cubic AlCu (Pm-3m), +0.8% biaxial strain in the (001) plane / rSCAN (remark: doubtful: the k-mesh, or the interpolation on it, may be too coarse) / V/N: 12.8 Å³ per atom; vs measured: unstrained AlCu (C2/m): volume = 14.03 Å³/atom (diffraction)
tetragonal F2Ra2Se (I4/mmm) / SOGGA / V/N: 25.3 Å³ per atom
orthorhombic AgBSeTe (I212121) / DFT-LDA / V/N: 20.6 Å³ per atom
orthorhombic Al3Nb5 (Cmmm) / HSE06 hybrid DFT / V/N: 17.0 Å³ per atom
monoclinic C4CaCdN4S4 (C2) / r2SCAN meta-GGA / V/N: 19.6 Å³ per atom
trigonal O5STi3 (P31m) / rVV10 / V/N: 14.2 Å³ per atom
tetragonal HfSiTi (P4/nmm) / HSE06 hybrid DFT / V/N: 17.1 Å³ per atom
monoclinic Ag6Au2CuSn3 (C2/m) / DFT (PBEsol) / V/N: 17.8 Å³ per atom
trigonal HgMgS3Zn (P3m1) / DFT (PBEsol) / V/N: 22.3 Å³ per atom
rhombohedral HTaTe2 (R3m) / r²SCAN+D3(BJ) / V/N: 20.5 Å³ per atom
cubic LiPbRhTi (F-43m), at 2.5 GPa / HSE06 hybrid DFT / V/N: 15.5 Å³ per atom
tetragonal Hf2Zn (I4/mmm) / OFR2 / V/N: 19.0 Å³ per atom
cubic calcium magnesium silicide (F-43m) / DFT (PBEsol) / V/N: 24.8 Å³ per atom; vs measured: CaMgSi (Pnma): volume = 22.68 Å³/atom (100 K, diffraction)
tetragonal Al2AsP (P-4m2) / MS0 / V/N: 21.8 Å³ per atom
hexagonal Cu2Ga3La (P6/mmm), -1.6% biaxial strain in the (10-10) plane / r²SCAN+SOC / V/N: 17.0 Å³ per atom
HfZrGeP (R3m) / MS-B86bl / V/N: 19.2 Å³ per atom